Computed values

Compound  Symmetry  System  Method  Remark  Result  lab value
Pb2GeBr6  P-31m  -  GLLB-SC  -  calculated band gap Eg 3.82 eV  -
Ir2NiGe4  -  (001) film, around 11 Å in thickness, indices relative to the ordered structure's axes, outermost Ir exchanged for Co  HISS  -  electron work function 4.75 eV  -
NaBiHf2O6  R3  neutral O vacancy (VO) (2-fold site), 40-atom host supercell, chemical potentials taken from the elemental phases  HSE06  -  E_form 5.12 eV  -
Mn3FeB4  Pm  Pt substituting for Fe, 1 in 4  HSE06  -  DOS within ~0.4 eV of EF 0.248 states/eV per atom; spin polarization near EF 12.66 %; net μ_spin per cell 38.37 μ_B; maximum local spin moment 2.943 μ_B  -
FeCu2Al4  R-3m  -  PBEsol  -  atomic volume 13.5 Å³/atom  -
HfMoAs  P31m  Ge substituting for As (9-fold site), 1 in 9  r2SCAN  -  DOS within ~0.4 eV of EF 0.518 states/eV per atom  -
CaY2O4  Fd-3m  -  HSE06  -  calculated band gap Eg 5.81 eV  -
K2MgCoH6  P-3  neutral H vacancy (VH), 30-atom host supercell, chemical potentials taken from the elemental phases  HSE06  doubtful: it includes the strain energy of another functional's geometry  E_form 0.15 eV  -
MgYAg6  C2/m  -  r2SCAN  -  lattice parameter a 9.374 Å; unit cell dimension b 4.243 Å; cell length c 8.456 Å; lattice parameter β (conventional cell) 116.6 deg  -
MgLaCoAl2  P4/mmm  neutral Al-on-La antisite defect (AlLa), 30-atom host supercell, chemical potentials taken from the elemental phases  HSE06  doubtful: it includes the strain energy of another functional's geometry  E_form 2.95 eV  -
Cs2PtHgBr6  I4/mmm  (100) surface, 11.7 Å film  HSE12  -  EA 4.22 eV  -
Na8Cu5O10  Cm  neutral Cu vacancy (VCu) (site 2 of 3), 46-atom host supercell, chemical potentials taken from the elemental phases  r2SCAN  -  E_form 1.19 eV  -
AgAlSSe  Cc  -  PBEsol  -  transverse acoustic velocity vT in polycrystalline form 2.062 km s⁻¹; Debye temperature ΘD from the average sound velocity 245.8 K  -
MgZn2O3  P-3m1  (11-20) surface, 9.0 Å film  r²SCAN+D3(BJ)-ATM  -  EA 3.83 eV  -
Pt2Pd2Sn  -  (100) film, ~9 Å thick ({100} of the parent tetragonal lattice), outermost Pd replaced by Cu  HSE06  -  calculated band gap Eg 0.00 eV  -
SnPt2O6  -  sheet  sX-LDA  -  calculated maximum gap around the Fermi energy 3.414 eV; calculated electronic gap between occupied and empty levels 3.414 eV  -
V2Pt3  I4/mmm  (110) surface, film 5.7 angstroms in thickness  PBEsol  -  DOS within ~0.2 eV of EF 1.125 states/eV per atom  -
Pt8Sn  I4/mmm  (001) surface, 7.9 Å film  mBEEF  -  DOS within ~0.2 eV of EF 0.968 states/eV per atom  -
Si3CGe2  Cm  neutral Si vacancy (VSi) (site 2 of 3), 36 atoms per supercell  PBEsol  -  DOS within ~0.4 eV of EF 0.143 states/eV per atom  -
Ba2La2CoTe2O12  R-3  -  PBEsol  -  magnetic moment per atom 0.16 μB/atom  saturation moment per atom 0.1105 μB (powder, in a saturating field, 1.3 K, pulsed-field magnetisation)
W3Si4  I4/mmm  (100) surface, film 6.3 angstroms in thickness  r2SCAN  -  mean NN distance 2.529 Å; distance between the top and bottom atomic planes of the slab 4.867 Å; minimum interatomic distance 2.479 Å  -
MnGa4Al  I4/mcm  neutral H interstitial (H_i), 24 atoms per supercell  HSE06  -  DOS within ~0.4 eV of EF 0.281 states/eV per atom; spin polarization near EF -42.07 %; net μ_spin per cell 10.78 μ_B; maximum local spin moment 3.083 μ_B  -
ZrPd2Cu  I4/mmm  (100) surface, 5.9 Å film  BEEF-vdW  doubtful: it includes the strain energy of another functional's geometry  surface energy σ 1.84 J/m²  -
IrRh4Al5  P4/mmm  (101) surface, film 11.7 angstroms in thickness  TASK  -  electron work function 3.18 eV  -